First-principles data

With r2SCAN, we obtain for Sc3In2N5 [P-3m1, No. 164] a calculated smallest direct band-gap energy Eg,dir of 0.82 eV.

Calculations on Bi2CuCoO6 [P21/m] with HSE06+D3 yield a calculated smallest direct band-gap energy Eg,dir of 1.57 eV and a calculated density of 8.19 g cm⁻³.

With HSEsol, we obtain for Cs2Ag(BF4)F2 [P4/nbm, No. 125] a calculated smallest direct band-gap energy Eg,dir of 3.13 eV, a calculated density of 4.41 g cm⁻³ and an energy relative to competing phases of 24 meV/atom.

With HSE06, we obtain for LiInSe2 [Pmc21] a calculated smallest direct band-gap energy Eg,dir of 2.30 eV. As measured, LiInSe2 (Pna21) has a band gap of 2.83 eV (300 K, UV-vis-NIR transmission).